Crystal	Space group	System	Theory	Remark	Atomic volume [Å3/atom]	observed
SnOS	No. 115	-	PBE+D3(BJ)	-	19	-
MoFe2Al	Fm-3m	-	SevenNet-0 (machine-learned potential)	not the ground state	13	-
GeBi2S2Te2	No. 119	-	PBEsol	-	27	-
LiI	No. 186	-	rSCAN	-	33	LiI (Fm-3m): volume = 27.00 Å³/atom (diffraction)
KNaNiF4	No. 42	-	r²SCAN	-	14	-
Heusler Ni2MnSn	No. 225	-	PBE	-	14	volume = 13.91 Å³/atom (diffraction)
cubic perovskite SrTaO3	No. 221	-	optB88-vdW	-	13	-
ordered Ga0.6Al0.4Sb	No. 160	(0001) biaxial strain, ε = +3%	PBE	-	32	-
Al4PAs2Sb	No. 25	+1.6% strain applied along the [100] axis	PBE+D4	-	24	-
GeHf3O8	C2/m	-	r²SCAN	-	12	-
clinopyroxene MgGeO3	C2/c	-	rigid-ion Morse (force field)	-	12	volume = 10.88 Å³/atom (293 K, diffraction)
Cu2Sc2S3Se	No. 5	-	PET-MAD-S 1.6 (machine-learned potential)	-	22	-